Relaxed structures from a DFT study of interstitial Pt in MoS2 (R3m)

They can include metastable forms and reference structures, such as a clean host or a free molecule. Learned potentials proposed many of the starting structures, and made any amorphous part.

A periodic cell (Mo16PtS32, charge +4), relaxed in r2SCAN+rVV10:
49
Lattice="6.3508 -3.6667 -6.1949 0 7.3333 -6.1949 6.3508 3.6667 6.1949" pbc="T T T"
Pt 7.937 4.573 -9.191
S 6.316 3.624 -7.734
Mo 3.184 1.816 -6.166
Mo 6.392 1.782 -6.194
Mo 9.492 1.782 -6.191
Mo 4.765 4.598 -6.196
Mo 11.118 4.595 -6.195
Mo 6.319 7.31 -6.201
Mo 9.563 7.311 -6.202
Mo 7.941 4.568 -6.138
S 6.419 -1.905 -4.68
S 1.588 6.44 -4.698
S 4.776 0.901 -4.634
S 7.939 0.863 -4.625
S 6.349 3.647 -4.638
S 9.533 3.647 -4.637
S 3.189 3.656 -4.634
S 4.74 6.41 -4.639
S 7.941 6.414 -4.636
S 11.14 6.411 -4.64
S 4.769 -0.935 -1.594
S 3.205 1.826 -1.581
S 1.591 4.553 -1.589
S 7.941 10.018 -1.592
S 7.94 -0.872 -1.524
S 6.347 1.833 -1.539
S 9.532 1.833 -1.54
S 4.772 4.558 -1.531
S 7.94 4.57 -1.525
S 11.108 4.558 -1.532
S 3.22 7.285 -1.542
S 6.358 7.303 -1.54
S 9.522 7.304 -1.541
Mo 3.179 -0.033 -0.071
Mo 1.589 2.722 -0.063
Mo 4.783 2.737 0.02
Mo 7.94 2.73 0.02
Mo 11.098 2.737 0.018
Mo 6.348 5.481 0.031
Mo 7.941 8.2 0.013
S 3.108 1.76 1.517
S 6.353 1.808 1.562
S 9.527 1.809 1.56
S 4.753 4.567 1.563
S 7.941 4.562 1.579
S 6.341 7.323 1.561
S 4.76 2.729 4.6
S 6.324 5.493 4.613
Mo 6.35 3.633 6.122

A periodic cell (Mo16PtS32, charge +2), relaxed in r2SCAN+rVV10 with forces of up to 0.26 eV/Å left:
49
Lattice="6.3508 -3.6667 -6.1949 0 7.3333 -6.1949 6.3508 3.6667 6.1949" pbc="T T T"
Mo 6.383 3.663 -12.329
S 6.361 3.649 -7.774
S 4.763 6.38 -7.799
S 7.971 6.391 -7.752
S 11.113 6.389 -7.545
Mo 6.348 1.814 -6.22
Mo 9.504 1.832 -6.223
Mo 4.762 4.559 -6.231
Mo 7.938 4.561 -6.203
Mo 3.17 7.276 -6.236
Mo 6.354 7.277 -6.236
Mo 11.113 4.524 -6.131
Mo 9.492 7.33 -6.134
S 4.762 0.913 -4.662
S 7.932 0.904 -4.676
S 3.185 3.65 -4.663
S 6.34 3.65 -4.663
S 4.762 6.387 -4.685
S 6.343 -1.811 -4.624
S 9.49 3.639 -4.621
S 1.616 6.377 -4.629
S 7.909 6.378 -4.628
S 11.113 6.4 -4.588
S 3.164 1.805 -1.577
S 6.36 1.805 -1.576
S 1.576 4.572 -1.589
S 4.762 4.57 -1.57
S 7.949 4.571 -1.589
S 11.113 4.556 -1.57
S 3.191 7.335 -1.551
S 6.333 7.334 -1.551
S 9.515 7.316 -1.579
S 7.905 10.058 -1.557
S 9.541 1.79 -1.549
Mo 1.558 2.736 -0.034
Mo 4.761 2.72 -0.027
Mo 7.966 2.736 -0.033
Mo 11.112 2.727 -0.003
Mo 6.371 5.498 -0.028
Mo 9.527 5.48 -0.025
Mo 7.937 8.227 -0.009
S 3.076 1.756 1.485
S 6.447 1.756 1.486
S 7.943 4.57 1.519
S 4.762 4.673 1.495
S 9.532 1.855 1.571
S 6.386 7.306 1.574
Pt 4.762 2.725 2.682
S 6.333 5.457 4.646

A periodic cell (Mo16PtS32, charge +2, atomic moments summing to 1.8 μB), relaxed in r2SCAN+rVV10:
49
Lattice="6.3508 -3.6667 -6.1949 0 7.3333 -6.1949 6.3508 3.6667 6.1949" pbc="T T T"
Pt 7.937 4.578 -9.149
S 6.275 3.622 -7.739
Mo 3.18 1.832 -6.175
Mo 6.363 1.806 -6.189
Mo 4.749 4.601 -6.19
Mo 7.941 4.585 -6.181
S 6.397 -1.861 -4.694
S 1.59 6.457 -4.7
S 4.768 0.914 -4.628
S 7.94 0.886 -4.64
S 3.178 3.671 -4.63
S 6.356 3.669 -4.648
S 9.525 3.669 -4.648
S 4.739 6.43 -4.645
S 7.941 6.417 -4.649
S 11.143 6.43 -4.645
S 4.777 -0.923 -1.585
S 3.202 1.848 -1.592
S 12.678 1.848 -1.591
S 1.589 4.594 -1.581
S 7.94 10.051 -1.595
S 7.94 -0.821 -1.547
S 6.354 1.85 -1.549
S 9.526 1.85 -1.548
S 4.778 4.579 -1.545
S 7.94 4.585 -1.533
S 11.101 4.579 -1.545
S 3.256 7.287 -1.546
S 6.363 7.322 -1.549
S 9.517 7.322 -1.549
Mo 3.183 -0.007 -0.069
Mo 1.59 2.753 -0.066
Mo 6.328 0.007 0.001
Mo 9.555 0.007 0.001
Mo 7.941 2.747 0.017
Mo 4.782 2.757 0.001
Mo 11.1 2.757 0.002
Mo 3.168 5.473 0.006
Mo 6.352 5.499 0.019
Mo 7.941 8.227 -0.001
Mo 4.782 8.267 0.004
S 3.133 1.805 1.501
S 6.349 1.832 1.564
S 9.532 1.832 1.564
S 4.761 4.58 1.566
S 7.94 4.581 1.576
S 6.351 7.337 1.565
S 4.752 2.744 4.61
Mo 6.348 3.659 6.125

A periodic cell (Mo16PtS32), relaxed in r2SCAN+rVV10 with forces of up to 0.24 eV/Å left:
49
Lattice="6.3508 -3.6667 -6.1949 0 7.3333 -6.1949 6.3508 3.6667 6.1949" pbc="T T T"
Mo 6.383 3.686 -12.307
S 6.361 3.676 -7.778
S 11.114 6.412 -7.542
Mo 7.91 -0.9 -6.237
Mo 6.345 1.836 -6.234
Mo 9.498 1.846 -6.237
Mo 4.762 4.585 -6.231
Mo 7.941 4.584 -6.201
Mo 3.174 7.305 -6.237
Mo 6.35 7.305 -6.238
Mo 11.113 4.542 -6.115
Mo 9.493 7.352 -6.114
S 4.762 0.933 -4.669
S 7.926 0.923 -4.676
S 3.189 3.66 -4.671
S 6.335 3.66 -4.671
S 4.763 6.412 -4.675
S 6.35 -1.782 -4.617
S 9.482 3.633 -4.621
S 1.634 6.395 -4.621
S 7.891 6.396 -4.622
S 11.112 6.413 -4.57
S 4.761 -0.924 -1.603
S 3.186 1.841 -1.564
S 6.337 1.841 -1.565
S 9.539 1.795 -1.55
S 1.574 4.589 -1.602
S 4.761 4.568 -1.566
S 7.95 4.589 -1.603
S 11.113 4.567 -1.584
S 9.514 7.343 -1.583
S 7.979 -0.91 -1.549
S 3.2 7.36 -1.548
S 6.324 7.361 -1.548
Mo 4.762 2.748 0.002
Mo 11.113 2.747 -0.007
Mo 7.965 2.766 -0.044
Mo 6.376 5.512 -0.044
Mo 9.53 5.503 -0.039
Mo 7.934 8.251 -0.006
S 3.038 1.762 1.541
S 6.484 1.763 1.539
S 7.949 4.589 1.517
S 4.762 4.725 1.537
S 9.524 1.884 1.576
S 6.393 7.299 1.573
Pt 4.766 2.735 2.691
S 7.895 2.757 4.647
S 6.337 5.461 4.646

A periodic cell (Mo16PtS32, charge +1, atomic moments summing to 0.9 μB), relaxed in r2SCAN+rVV10 with forces of up to 0.27 eV/Å left:
49
Lattice="6.3508 -3.6667 -6.1949 0 7.3333 -6.1949 6.3508 3.6667 6.1949" pbc="T T T"
Mo 6.384 3.665 -12.32
S 6.36 3.652 -7.776
S 7.975 6.396 -7.749
S 11.113 6.391 -7.543
Mo 6.347 1.814 -6.227
Mo 4.762 4.562 -6.23
Mo 7.939 4.562 -6.203
Mo 3.172 7.28 -6.239
Mo 6.352 7.28 -6.239
Mo 11.113 4.522 -6.124
Mo 9.492 7.331 -6.125
S 4.762 0.912 -4.665
S 7.93 0.902 -4.678
S 3.186 3.643 -4.667
S 6.338 3.643 -4.667
S 4.762 6.389 -4.681
S 6.347 -1.807 -4.622
S 9.487 3.626 -4.622
S 1.624 6.375 -4.626
S 7.901 6.376 -4.625
S 11.113 6.396 -4.581
S 4.763 -0.951 -1.605
S 3.172 1.811 -1.575
S 6.351 1.811 -1.575
S 9.541 1.782 -1.552
S 1.574 4.571 -1.598
S 4.762 4.563 -1.573
S 7.95 4.57 -1.598
S 11.113 4.552 -1.578
S 3.195 7.339 -1.552
S 6.33 7.338 -1.552
S 9.515 7.319 -1.581
S 7.901 10.063 -1.554
Mo 1.558 2.741 -0.042
Mo 4.761 2.725 -0.02
Mo 7.966 2.741 -0.041
Mo 11.113 2.727 -0.006
Mo 3.15 5.497 -0.039
Mo 6.374 5.496 -0.039
Mo 9.528 5.481 -0.033
Mo 7.936 8.229 -0.008
S 3.061 1.751 1.504
S 6.461 1.752 1.505
S 7.945 4.568 1.517
S 4.762 4.687 1.509
S 9.528 1.859 1.573
S 6.389 7.292 1.573
Pt 4.761 2.723 2.688
S 6.334 5.449 4.643

A periodic cell (Mo16PtS32, charge +3, atomic moments summing to 0.9 μB), relaxed in r2SCAN+rVV10 with forces of up to 0.21 eV/Å left:
49
Lattice="6.3508 -3.6667 -6.1949 0 7.3333 -6.1949 6.3508 3.6667 6.1949" pbc="T T T"
Pt 7.938 4.542 -9.165
S 4.761 6.38 -7.783
S 6.278 3.609 -7.723
Mo 3.18 1.813 -6.155
Mo 6.364 1.786 -6.185
Mo 4.752 4.588 -6.171
Mo 7.94 4.553 -6.166
Mo 11.129 4.588 -6.172
Mo 6.322 7.305 -6.22
Mo 9.559 7.304 -6.22
Mo 1.589 4.554 -6.144
S 6.413 -1.867 -4.694
S 7.94 6.405 -4.662
S 1.591 6.497 -4.675
S 4.771 0.882 -4.628
S 7.94 0.858 -4.641
S 6.353 3.642 -4.633
S 9.527 3.642 -4.634
S 3.185 3.651 -4.608
S 4.746 6.427 -4.64
S 11.134 6.427 -4.639
S 7.941 -0.9 -1.554
S 3.205 1.826 -1.6
S 6.354 1.821 -1.561
S 9.528 1.821 -1.56
S 1.589 4.578 -1.581
S 4.77 10.047 -1.588
S 7.941 10.022 -1.571
S 4.785 4.565 -1.538
S 7.941 4.578 -1.522
S 11.096 4.564 -1.536
S 3.253 7.276 -1.53
S 6.372 7.313 -1.517
S 9.509 7.313 -1.516
Mo 3.184 -0.016 -0.066
Mo 1.59 2.734 -0.078
Mo 4.784 2.732 -0.005
Mo 7.94 2.722 0.003
Mo 11.096 2.731 -0.002
Mo 3.165 5.453 0.008
Mo 6.35 5.479 0.039
S 3.119 1.8 1.5
S 6.351 1.802 1.544
S 9.528 1.802 1.545
S 4.758 4.548 1.565
S 7.94 4.546 1.578
S 6.344 7.317 1.586
S 6.325 5.493 4.597
Mo 6.346 3.65 6.129

A periodic cell (Mo16PtS32, charge +3, atomic moments summing to 2.7 μB), relaxed in r2SCAN+rVV10:
49
Lattice="6.3508 -3.6667 -6.1949 0 7.3333 -6.1949 6.3508 3.6667 6.1949" pbc="T T T"
Pt 7.94 4.565 -9.114
S 4.774 6.398 -7.771
S 6.27 3.596 -7.735
Mo 3.176 1.808 -6.174
Mo 6.359 1.779 -6.195
Mo 4.738 4.575 -6.198
Mo 7.941 4.557 -6.196
Mo 6.328 7.323 -6.188
Mo 9.553 7.322 -6.188
S 6.399 -1.879 -4.685
S 6.351 3.648 -4.663
S 9.529 3.648 -4.662
S 1.59 6.436 -4.685
S 7.94 6.391 -4.657
S 4.767 0.899 -4.625
S 7.94 0.871 -4.642
S 3.175 3.649 -4.631
S 4.74 6.406 -4.647
S 11.142 6.407 -4.646
S 3.204 1.831 -1.582
S 12.676 1.831 -1.581
S 1.589 4.566 -1.581
S 7.94 10.036 -1.581
S 4.755 10.065 -1.576
S 7.94 -0.828 -1.544
S 6.355 1.838 -1.536
S 9.525 1.838 -1.536
S 4.785 4.553 -1.543
S 7.94 4.558 -1.528
S 11.095 4.552 -1.543
S 3.26 7.262 -1.54
S 6.374 7.296 -1.548
S 9.506 7.296 -1.548
Mo 3.183 -0.026 -0.06
Mo 1.59 2.733 -0.059
Mo 4.782 2.737 0.014
Mo 7.941 2.728 0.032
Mo 11.1 2.737 0.014
Mo 3.171 5.446 0
Mo 6.355 5.475 0.021
Mo 4.792 8.243 -0.002
Mo 7.941 8.207 0.001
S 3.132 1.788 1.509
S 6.347 1.812 1.575
S 9.534 1.812 1.575
S 4.763 4.566 1.57
S 7.941 4.566 1.584
S 6.355 7.316 1.564
Mo 6.348 3.641 6.135

A periodic cell (Mo16PtS32, charge +2), relaxed in r2SCAN+rVV10 with forces of up to 0.17 eV/Å left:
49
Lattice="6.3508 -3.6667 -6.1949 0 7.3333 -6.1949 6.3508 3.6667 6.1949" pbc="T T T"
Mo 6.339 3.675 -12.333
S 7.915 0.903 -7.762
S 6.366 3.693 -7.797
S 6.31 -1.808 -7.674
Mo 4.757 4.614 -6.272
Mo 9.493 1.829 -6.223
Mo 6.356 1.87 -6.235
Mo 7.954 4.597 -6.219
Mo 3.153 7.326 -6.175
Mo 6.353 7.326 -6.179
Mo 4.753 -0.901 -6.097
Mo 7.899 -0.879 -6.128
Mo 9.52 7.342 -6.143
S 3.213 3.711 -4.687
S 6.306 3.714 -4.694
S 9.517 3.664 -4.66
S 6.345 -1.826 -4.57
S 7.924 0.98 -4.622
S 4.759 1.069 -4.645
S 1.58 6.399 -4.617
S 4.755 6.4 -4.648
S 7.927 6.4 -4.623
S 11.103 6.395 -4.61
Pt 4.754 2.614 -2.88
S 4.752 -0.864 -1.566
S 4.755 4.618 -1.596
S 7.947 4.572 -1.566
S 3.176 7.337 -1.575
S 6.338 7.338 -1.572
S 9.496 7.36 -1.596
S 7.963 -0.895 -1.54
S 11.106 -0.882 -1.514
S 3.027 1.801 -1.515
S 6.469 1.805 -1.514
S 9.551 1.859 -1.484
S 11.106 4.564 -1.531
Mo 4.752 2.734 0.013
Mo 6.367 5.494 -0.027
Mo 9.507 5.536 -0.038
Mo 4.755 8.246 -0.007
Mo 7.907 8.261 -0.015
Mo 7.956 2.789 0.065
S 4.753 4.585 1.516
S 6.34 7.328 1.538
S 3.173 1.84 1.573
S 6.329 1.836 1.574
S 9.51 1.84 1.621
S 7.937 4.646 1.574
S 7.896 2.768 4.661

A periodic cell (Mo16PtS32, charge +2), relaxed in r2SCAN+rVV10 with forces of up to 0.27 eV/Å left:
49
Lattice="6.3508 -3.6667 -6.1949 0 7.3333 -6.1949 6.3508 3.6667 6.1949" pbc="T T T"
S 6.34 3.653 -7.814
S 7.887 0.928 -7.74
Mo 4.747 4.601 -6.312
Mo 7.947 4.628 -6.326
Mo 7.913 -0.907 -6.186
Mo 6.318 1.847 -6.196
Mo 9.468 1.853 -6.184
S 11.086 6.438 -4.751
S 7.98 6.482 -4.814
S 6.298 -1.841 -4.685
S 4.705 0.935 -4.686
S 3.167 3.704 -4.708
S 9.501 3.738 -4.7
S 6.364 3.803 -4.723
S 1.553 6.403 -4.708
S 4.863 6.425 -4.744
S 7.892 0.935 -4.63
Pt 6.202 5.45 -2.987
S 7.949 -0.887 -1.705
S 9.529 1.889 -1.658
S 9.521 7.35 -1.665
S 4.726 -0.884 -1.639
S 3.127 1.837 -1.56
S 6.296 1.886 -1.638
S 4.563 4.505 -1.555
S 7.972 4.583 -1.645
S 11.117 4.624 -1.595
S 3.153 7.301 -1.631
S 6.319 7.378 -1.649
Mo 9.549 0.038 -0.151
Mo 6.367 0.033 -0.149
Mo 7.911 2.759 -0.095
Mo 11.093 2.773 -0.061
Mo 6.305 5.496 -0.055
Mo 9.508 5.553 -0.065
Mo 7.955 8.247 -0.091
Mo 4.726 8.259 -0.103
Mo 3.145 0.004 -0.029
Mo 4.724 2.73 0
S 6.371 1.816 1.483
S 9.5 1.841 1.454
S 4.746 4.597 1.531
S 7.904 4.6 1.464
S 6.325 7.345 1.452
S 3.146 1.815 1.552
S 4.781 2.767 4.53
S 7.944 2.772 4.576
S 6.352 5.541 4.602
Mo 6.341 3.674 6.119

A periodic cell (Mo16PtS32, charge +2), relaxed in r2SCAN+rVV10:
49
Lattice="6.3508 -3.6667 -6.1949 0 7.3333 -6.1949 6.3508 3.6667 6.1949" pbc="T T T"
Pt 7.934 4.433 -9.097
S 4.75 6.37 -7.771
S 6.215 3.603 -7.717
S 3.147 3.657 -7.688
Mo 3.175 1.808 -6.151
Mo 6.339 1.794 -6.184
Mo 7.939 4.536 -6.18
Mo 6.327 7.293 -6.229
Mo 9.555 7.292 -6.228
Mo 1.589 4.559 -6.116
Mo 4.735 4.587 -6.139
Mo 11.144 4.589 -6.144
S 6.392 -1.817 -4.708
S 7.942 0.869 -4.66
S 7.94 6.387 -4.681
S 1.594 6.524 -4.656
S 4.765 0.867 -4.628
S 3.18 3.641 -4.581
S 6.358 3.64 -4.627
S 9.521 3.64 -4.631
S 4.757 6.445 -4.63
S 11.124 6.442 -4.629
S 7.94 -0.917 -1.6
S 3.2 1.827 -1.614
S 6.362 1.804 -1.585
S 9.522 1.805 -1.581
S 1.586 4.607 -1.579
S 4.797 4.575 -1.552
S 4.78 10.04 -1.577
S 7.942 4.585 -1.526
S 11.083 4.571 -1.546
S 3.305 7.274 -1.526
S 6.382 7.326 -1.496
S 7.94 10.032 -1.544
Mo 3.19 0.002 -0.053
Mo 1.592 2.749 -0.09
Mo 4.794 2.732 -0.038
Mo 7.941 2.714 -0.017
Mo 11.09 2.73 -0.029
Mo 3.189 5.462 0.004
Mo 6.356 5.476 0.039
S 6.353 1.799 1.524
S 9.525 1.796 1.528
S 3.15 1.853 1.48
S 4.764 4.535 1.56
S 7.938 4.531 1.573
S 6.347 7.307 1.61
S 6.33 5.493 4.586
Mo 6.343 3.667 6.145

A periodic cell (Mo32PtS64), relaxed in r2SCAN+rVV10:
97
Lattice="-12.7017 0 0 -6.3508 -11 0 -6.3508 -3.6667 12.3898" pbc="T T T"
Mo -15.873 -11.008 0.042
Mo -12.705 -11.008 0.041
Mo -14.289 -8.254 0.023
Mo -17.466 -8.249 0.04
Mo -11.113 -8.249 0.04
Mo -15.882 -5.505 0.04
Mo -12.698 -5.505 0.04
Mo -9.527 -5.504 0.023
Mo -6.351 -5.504 0.023
Mo -7.939 -2.754 0.024
Mo -19.02 -10.984 0.129
Mo -9.559 -10.984 0.128
Mo -7.939 -8.255 0.057
Mo -14.29 -2.79 0.128
Mo -11.115 -2.754 0.059
Mo -4.762 -2.753 0.059
S -15.869 -9.165 1.584
S -12.71 -9.166 1.584
S -9.539 -9.128 1.634
S -6.339 -9.129 1.634
S -14.29 -6.431 1.583
S -11.108 -6.417 1.586
S -7.939 -6.406 1.584
S -4.769 -6.417 1.587
S -12.673 -3.702 1.635
S -9.513 -3.679 1.585
S -6.363 -3.678 1.585
S -3.204 -3.702 1.635
S -11.072 -0.93 1.636
S -7.939 -0.927 1.588
S -4.805 -0.93 1.635
S -1.588 -0.919 1.671
S -19.053 -11.003 4.598
S -15.876 -10.99 4.587
S -12.703 -10.989 4.586
S -9.525 -11.001 4.597
S -17.453 -8.257 4.586
S -14.289 -8.252 4.603
S -11.126 -8.257 4.586
S -7.939 -8.265 4.582
S -15.866 -5.51 4.585
S -12.712 -5.509 4.587
S -9.509 -5.491 4.613
S -6.368 -5.491 4.612
S -14.288 -2.751 4.598
S -7.938 -2.772 4.613
S -11.126 -2.745 4.583
S -4.749 -2.744 4.582
Mo -17.465 -10.084 6.146
Mo -11.115 -10.084 6.146
Mo -9.531 -7.36 6.129
Mo -6.348 -7.359 6.128
Mo -14.29 -4.586 6.146
Mo -11.139 -4.576 6.129
Mo -4.739 -4.575 6.128
Mo -9.547 -1.82 6.129
Mo -6.33 -1.819 6.128
Mo -3.171 -1.832 6.15
Mo -14.29 -10.085 6.153
Mo -7.939 -10.088 6.15
Mo -15.877 -7.335 6.152
Mo -12.704 -7.336 6.153
Mo -7.939 -4.586 6.183
Mo -12.706 -1.833 6.151
S -19.054 -11.002 7.708
S -15.886 -10.996 7.703
S -12.692 -10.995 7.704
S -9.525 -11.002 7.709
S -17.464 -8.262 7.703
S -14.29 -8.252 7.71
S -11.117 -8.264 7.704
S -7.939 -8.252 7.698
S -9.659 -5.578 7.721
S -6.218 -5.576 7.719
S -15.866 -5.497 7.704
S -12.714 -5.498 7.704
S -11.115 -2.751 7.699
S -4.761 -2.751 7.697
S -14.29 -2.75 7.709
S -7.936 -2.602 7.718
Pt -7.938 -4.589 8.899
S -15.876 -12.861 10.908
S -12.702 -12.862 10.908
S -22.233 -12.842 10.868
S -19.046 -12.842 10.866
S -20.64 -10.081 10.866
S -17.469 -10.089 10.862
S -14.289 -10.103 10.864
S -11.109 -10.089 10.862
S -19.073 -7.324 10.91
S -15.891 -7.329 10.865
S -12.687 -7.329 10.865
S -9.504 -7.323 10.909
S -17.485 -4.577 10.91
S -14.289 -4.584 10.864
S -11.092 -4.576 10.909
S -7.938 -4.586 11.072

A periodic cell (Mo32PtS64, charge +1, atomic moments summing to 0.9 μB), relaxed in r2SCAN+rVV10:
97
Lattice="-12.7017 0 0 -6.3508 -11 0 -6.3508 -3.6667 12.3898" pbc="T T T"
Mo -15.873 -11.005 0.037
Mo -12.706 -11.005 0.038
Mo -14.29 -8.252 0.021
Mo -17.467 -8.245 0.037
Mo -11.114 -8.246 0.038
Mo -15.882 -5.503 0.038
Mo -12.698 -5.503 0.038
Mo -9.527 -5.501 0.024
Mo -6.351 -5.501 0.023
Mo -7.939 -2.751 0.024
Mo -19.018 -10.981 0.12
Mo -9.561 -10.981 0.12
Mo -7.939 -8.251 0.055
Mo -14.29 -2.79 0.121
Mo -11.114 -2.752 0.057
Mo -4.763 -2.751 0.056
S -15.869 -9.164 1.579
S -12.71 -9.164 1.579
S -9.539 -9.129 1.629
S -6.338 -9.129 1.628
S -14.29 -6.429 1.579
S -11.109 -6.416 1.584
S -7.938 -6.406 1.583
S -4.768 -6.416 1.584
S -12.674 -3.7 1.63
S -9.514 -3.676 1.584
S -6.362 -3.675 1.584
S -3.202 -3.699 1.63
S -11.073 -0.927 1.629
S -7.938 -0.924 1.585
S -4.803 -0.927 1.63
S -1.588 -0.918 1.662
S -19.054 -11.001 4.607
S -15.876 -10.985 4.597
S -12.704 -10.985 4.598
S -9.526 -11 4.608
S -17.451 -8.257 4.596
S -14.29 -8.25 4.609
S -11.129 -8.256 4.597
S -7.939 -8.264 4.592
S -15.865 -5.508 4.597
S -12.714 -5.508 4.598
S -9.518 -5.494 4.614
S -6.36 -5.494 4.612
S -7.939 -2.758 4.615
S -14.289 -2.748 4.608
S -11.126 -2.742 4.593
S -4.75 -2.741 4.593
Mo -15.895 -12.815 6.138
Mo -12.685 -12.814 6.138
Mo -9.536 -7.356 6.137
Mo -6.343 -7.356 6.135
Mo -11.139 -4.578 6.138
Mo -4.739 -4.578 6.137
Mo -17.464 -10.082 6.153
Mo -14.29 -10.08 6.161
Mo -11.117 -10.082 6.154
Mo -7.94 -10.086 6.158
Mo -15.874 -7.335 6.16
Mo -12.707 -7.335 6.161
Mo -14.29 -4.584 6.154
Mo -7.94 -4.584 6.175
Mo -12.705 -1.831 6.16
Mo -3.173 -1.831 6.159
S -19.053 -10.999 7.714
S -15.886 -10.99 7.709
S -12.692 -10.989 7.71
S -9.525 -10.999 7.715
S -17.46 -8.262 7.708
S -14.29 -8.251 7.72
S -11.119 -8.263 7.709
S -7.938 -8.249 7.698
S -9.644 -5.569 7.706
S -6.232 -5.568 7.704
S -15.863 -5.498 7.709
S -12.716 -5.498 7.709
S -11.114 -2.75 7.701
S -4.763 -2.751 7.7
S -14.289 -2.749 7.716
S -7.937 -2.614 7.706
Pt -7.938 -4.585 8.9
S -15.877 -12.853 10.905
S -12.702 -12.854 10.905
S -22.234 -12.839 10.865
S -19.047 -12.839 10.865
S -20.641 -10.078 10.865
S -17.468 -10.085 10.864
S -14.289 -10.098 10.867
S -11.111 -10.085 10.862
S -19.069 -7.323 10.907
S -15.89 -7.327 10.867
S -12.689 -7.327 10.867
S -9.509 -7.322 10.906
S -17.481 -4.576 10.906
S -14.289 -4.582 10.863
S -11.097 -4.575 10.906
S -7.939 -4.583 11.077

A periodic cell (Mo16PtS32, charge +2), relaxed in HSE06:
49
Lattice="6.3508 -3.6667 -6.1949 0 7.3333 -6.1949 6.3508 3.6667 6.1949" pbc="T T T"
Mo 6.381 3.661 -12.335
S 6.36 3.65 -7.752
S 4.762 6.382 -7.774
S 7.967 6.392 -7.733
S 11.112 6.393 -7.536
Mo 7.905 -0.934 -6.227
Mo 6.35 1.81 -6.219
Mo 9.505 1.835 -6.221
Mo 4.763 4.559 -6.226
Mo 7.94 4.562 -6.201
Mo 3.167 7.277 -6.23
Mo 6.358 7.277 -6.23
Mo 11.113 4.529 -6.137
Mo 9.495 7.328 -6.139
S 4.762 0.909 -4.68
S 7.932 0.902 -4.692
S 3.183 3.645 -4.681
S 6.341 3.645 -4.681
S 4.762 6.385 -4.699
S 6.342 -1.816 -4.644
S 9.493 3.64 -4.64
S 1.612 6.377 -4.646
S 7.913 6.377 -4.645
S 11.113 6.399 -4.607
S 3.161 1.804 -1.558
S 6.362 1.804 -1.557
S 1.577 4.571 -1.57
S 4.761 4.577 -1.552
S 7.946 4.571 -1.57
S 11.113 4.556 -1.552
S 9.515 7.316 -1.557
S 9.541 1.793 -1.533
S 12.684 1.793 -1.534
S 3.188 7.336 -1.534
S 6.336 7.335 -1.534
S 7.908 10.058 -1.538
Mo 4.762 2.723 -0.025
Mo 7.97 2.732 -0.032
Mo 11.113 2.724 -0.004
Mo 6.371 5.502 -0.026
Mo 9.526 5.477 -0.024
Mo 7.936 8.229 -0.006
S 3.082 1.761 1.459
S 6.441 1.762 1.46
S 7.943 4.568 1.503
S 4.762 4.668 1.469
S 9.533 1.851 1.551
S 6.382 7.307 1.554
Pt 4.762 2.727 2.686

A periodic cell (Mo16PtS32, charge +1, net moment 1 μB), relaxed in HSE06:
49
Lattice="6.3508 -3.6667 -6.1949 0 7.3333 -6.1949 6.3508 3.6667 6.1949" pbc="T T T"
Mo 6.382 3.663 -12.324
S 6.36 3.653 -7.756
S 4.762 6.385 -7.778
S 7.971 6.397 -7.73
S 11.113 6.394 -7.531
Mo 6.347 1.813 -6.228
Mo 4.763 4.561 -6.229
Mo 7.941 4.564 -6.201
Mo 3.171 7.281 -6.235
Mo 6.354 7.281 -6.235
Mo 11.113 4.525 -6.129
Mo 9.495 7.329 -6.129
S 4.762 0.91 -4.685
S 7.929 0.901 -4.696
S 3.186 3.641 -4.686
S 6.339 3.641 -4.686
S 4.762 6.387 -4.698
S 6.348 -1.81 -4.642
S 9.489 3.626 -4.642
S 1.623 6.376 -4.644
S 7.902 6.377 -4.644
S 11.113 6.395 -4.599
S 3.171 1.812 -1.556
S 6.352 1.812 -1.556
S 1.575 4.571 -1.579
S 4.761 4.565 -1.554
S 7.948 4.57 -1.579
S 11.113 4.551 -1.56
S 9.514 7.32 -1.561
S 9.539 1.785 -1.534
S 3.192 7.338 -1.533
S 6.331 7.338 -1.533
S 7.903 10.064 -1.535
Mo 1.557 2.739 -0.039
Mo 4.762 2.725 -0.016
Mo 7.968 2.739 -0.039
Mo 11.113 2.724 -0.006
Mo 3.151 5.497 -0.036
Mo 6.375 5.497 -0.036
Mo 9.528 5.479 -0.033
Mo 7.935 8.23 -0.007
S 3.067 1.755 1.481
S 6.456 1.755 1.481
S 7.946 4.568 1.499
S 4.762 4.681 1.484
S 9.527 1.856 1.552
S 6.386 7.292 1.553
Pt 4.762 2.724 2.694
S 6.335 5.451 4.66

A periodic cell (Mo16PtS32), relaxed in HSE06:
49
Lattice="6.3508 -3.6667 -6.1949 0 7.3333 -6.1949 6.3508 3.6667 6.1949" pbc="T T T"
Mo 6.38 3.682 -12.313
S 6.361 3.677 -7.758
S 9.549 3.692 -7.725
S 7.974 6.424 -7.725
S 11.114 6.413 -7.535
Mo 7.911 -0.901 -6.234
Mo 6.345 1.835 -6.233
Mo 9.499 1.846 -6.235
Mo 4.763 4.583 -6.231
Mo 7.942 4.584 -6.201
Mo 3.175 7.304 -6.234
Mo 6.35 7.304 -6.235
Mo 11.113 4.545 -6.119
Mo 9.496 7.349 -6.12
S 4.762 0.932 -4.689
S 7.925 0.924 -4.694
S 3.188 3.66 -4.69
S 6.337 3.661 -4.69
S 4.763 6.409 -4.693
S 6.351 -1.785 -4.64
S 9.485 3.635 -4.642
S 1.631 6.396 -4.642
S 7.894 6.397 -4.643
S 11.113 6.413 -4.59
S 4.761 -0.923 -1.582
S 1.575 4.589 -1.582
S 7.948 4.59 -1.582
S 11.113 4.569 -1.565
S 9.513 7.344 -1.563
S 3.187 1.843 -1.542
S 6.335 1.843 -1.543
S 9.536 1.799 -1.531
S 12.689 1.798 -1.53
S 4.761 4.567 -1.544
S 6.325 7.358 -1.53
S 7.899 10.091 -1.529
Mo 4.762 2.748 0.011
Mo 11.113 2.746 -0.007
Mo 7.965 2.765 -0.04
Mo 6.377 5.512 -0.041
Mo 9.53 5.502 -0.038
Mo 7.934 8.25 -0.006
S 3.043 1.764 1.52
S 6.481 1.764 1.52
S 7.95 4.59 1.5
S 4.762 4.723 1.517
S 9.524 1.881 1.554
S 6.39 7.301 1.552
Pt 4.764 2.737 2.692
